Computed values

formula; space group; method; remark; E_form [eV per atom]; expt.
famatinite Cu3SbS4; I-42m; PET-MAD-S 1.6 (machine-learned potential); -; -0.33; formation enthalpy -248 kJ/mol (powder, 298 K, EMF)
TiSiC2; P3m1; GGA-PBE; -; -0.14; -
NbSiC; P4/nmm; GGA-PBEsol; -; -0.16; -
WSi; Pm-3m; MS2; -; 0.25; -
ZrTi3N2; Amm2; GGA-PBE; -; -1.27; -
CdPbSe2; P-4m2; GGA-PBE; -; -0.47; -
NbZrN2; P-6m2; DFT-LDA; -; -1.84; -
AlRhCuNb; P4mm; PET-OMat-S (machine-learned potential); -; -0.44; -
In3W; Fm-3m; r2SCAN meta-GGA; -; 0.93; -
CuPt; Pmmn; WC; doubtful: it includes the strain energy of another functional's geometry; -0.09; -
TaTiCN; P4/mmm; GGA-PBEsol; -; -1.20; -
VZrC2; P-6m2; r2SCAN meta-GGA; -; -0.47; -
Sn2SrSi2; P-3m1; r2SCAN meta-GGA; -; -0.11; -
AlInSc2N4; R-3m; RPBE; doubtful: it includes the strain energy of another functional's geometry; -0.90; -
NbSiC2; P-4m2; DFT-LDA; -; 0.25; -
SrK2C2O6; R-3m; DFT-LDA; doubtful: it includes the strain energy of another functional's geometry; -2.26; -
Mg2BaSb2; P-3m1; SCAN; doubtful: it includes the strain energy of another functional's geometry; -0.87; -
smithsonite (ZnCO3); -; r2SCAN meta-GGA; doubtful: it includes the strain energy of another functional's geometry; -1.60; formation enthalpy -812.78 kJ/mol (298.15 K)
LiHf2; I4/mmm; GGA-PBE; -; 0.14; -
NbZr2HfN4; P-6m2; r2SCAN meta-GGA; -; -1.72; -
PdW2B2; Immm; r2SCAN meta-GGA; -; -0.19; -
AlCu2Ni; F-43m; GGA-PBEsol; -; -0.28; -
L12 PdCu3; Pm-3m; GGA-PBE; -; -0.10; -
TlBiTe2; R-3m; GGA-PBEsol; -; -0.27; -